Calculated properties

- ScNaO2 (P63/mmc, no. 194): HSE06 hybrid DFT volume 11.8 Å³ per atom [expt.: ScNaO2 (R-3m): volume = 11.77 Å³/atom (diffraction)]
- CuSrBr4 (I4/mcm, no. 140): r2SCAN meta-GGA density 4.384 g/cm³, mean distance to the nearest neighbour 2.561 Å, lattice constant a 7.302 Å, lattice constant c 13.38 Å, mean distance from the Br site to its first shell of neighbours 2.439 Å
- ordered Cd0.2Zn0.8S0.8Te0.2 (R3m, no. 160): r2SCAN meta-GGA lowest optical phonon at the zone centre (negative if imaginary) 34.02 cm⁻¹
- θ-aluminum oxide, +2.4% uniaxial strain along [100]: GGA-PBEsol lowest optical phonon at the zone centre (negative if imaginary) 182.0 cm⁻¹, mean lattice thermal conductivity at 300 K 34.90 W/(m K), mean lattice thermal conductivity at 300 K with a single isotope of each element 34.96 W/(m K) [expt.: unstrained Al2O3 (α, R-3c): thermal conductivity = 40 W/(m K) (approximate)]
- ScSb2InO6 (R3, no. 146): r2SCAN meta-GGA (remark: doubtful) static dielectric constant 10.2
- AuLaSi (P63/mmc, no. 194): GGA-PBEsol volume 22.6 Å³ per atom
- Cu3S2 (R32, no. 155): HSE03 calculated band gap 0.00 eV
- MgZnS2 (P-4m2): GGA-PBEsol (remark: without LO-TO splitting) highest zone-center phonon frequency 349 cm⁻¹